Comparing methods with experiment: lattice constant c

### Mg3ReH7 (P63/mmc)
| source | value | notes |
|---|---|---|
| PBEsol | 10.6 Å | calculated |
| measured | 10.594 Å | X-ray powder diffraction |

### LiMnGaF6 (P321)
| source | value | notes |
|---|---|---|
| PBE+U | 4.81 Å | calculated |
| measured | 4.738 Å | crystal structure determination |

### ordered inverse spinel Zn2TiO4
| source | value | notes |
|---|---|---|
| PBE | 8.49 Å | calculated |
| HSE06 | 8.418 Å | calculated |
| measured | 8.427 Å | diffraction |

### 2H-LiNbS2 (P63/mmc)
| source | value | notes |
|---|---|---|
| PBEsol | 12.8 Å | calculated |
| r²SCAN | 12.9 Å | calculated |
| PBE | 12.91 Å | calculated |
| measured | 12.9 Å | diffraction |

### UMn2Ge2 (I4/mmm)
| source | value | notes |
|---|---|---|
| PBEsol | 10.63 Å | calculated |
| measured | 10.809 Å | ThCr2Si2 type |

### YNi3 (R-3m)
| source | value | notes |
|---|---|---|
| r²SCAN | 24.15 Å | calculated |
| measured | 24.42 Å | PuNi3 type, powder |

### D022 HfGa3 (I4/mmm)
| source | value | notes |
|---|---|---|
| r²SCAN | 9.028 Å | calculated |
| measured | 9.033 Å | D022 |
| measured | 9.017 Å | polycrystal, powder X-ray diffraction |
| measured | 9.032 Å | diffraction |

### schafarzikite-type CoSb2O4
| source | value | notes |
|---|---|---|
| PBE | 5.943 Å | calculated |
| PBE+U | 6.106 Å | calculated |
| measured | 5.92 Å | PbPb2O4 type |
| measured | 5.924 Å | 300 K, neutron powder diffraction |
| measured | 5.91 Å | Pb3O4 type |